DFT results

* CaZnOS (calcium zinc oxysulfide) [P6$_{3}$mc, hexagonal]: PBE0 lattice parameter along the a axis 3.758 Å, cell parameter along the c axis 11.412 Å; vs lab value: a = 3.757 Å (hexagonal)
* CaB4O7 [P21/c]: r2SCANh calculated electronic band gap 7.3 eV
* romarchite (tin(II) oxide): r2SCANh enthalpy of formation -1.3 eV/atom; vs lab value: formation enthalpy = -286 kJ/mol (tetragonal)
* corundum-type dititanium trioxide: rev-vdW-DF2 net magnetic moment μ 0.0 μB/atom
* α-lithium iridate [C2/m, monoclinic]: r2SCANh, Reuss's bound, as under hydrostatic pressure B$_{0}$ 134 GPa; vs lab value: bulk modulus = 106 GPa (single crystal, synchrotron single-crystal XRD to 3.8 GPa)
* PbFCl-type strontium chloride fluoride: r2SCAN+D3 B$_{0}$ 57 GPa; vs lab value: bulk modulus = 61 GPa
* L12 Rh$_{3}$Ta: MS2 enthalpy of formation -0.6 eV/atom
* spinel manganous ferrite: B3LYP B$_{0}$ 164 GPa; vs lab value: bulk modulus = 185 GPa (spinel)
* chalcopyrite silver aluminium diselenide: vdW-DF-cx lattice parameter along the a axis 5.961 Å, cell parameter along the c axis 10.962 Å; vs lab value: a = 5.968, c = 10.77 Å (chalcopyrite, 298 K)
* layered perovskite strontium pyroniobate [Cmc2$_{1}$, orthorhombic]: BLYP (remark: of the electrons alone, at long wavelengths) refractive index n 2.12, linear birefringence 0.159; vs lab value: refractive index = 2.16 (at 589 nm, middle principal value)
* InVO4 [Cmcm]: HSE06 lattice parameter along the a axis 5.719 Å, cell parameter along the b axis 8.581 Å, cell parameter along the c axis 6.660 Å; vs lab value: a = 5.765, b = 8.542, c = 6.592 Å (diffraction, on the paper's own axes)
* Th3P4-type La$_{3}$Te$_{4}$: PBEsol v$_{L}$ 3.71 km/s, transverse sound speed c$_{T}$ 2.02 km/s, Debye temperature 213 K; vs lab value: Debye temperature = 205 K (calorimetric, low-temperature heat capacity)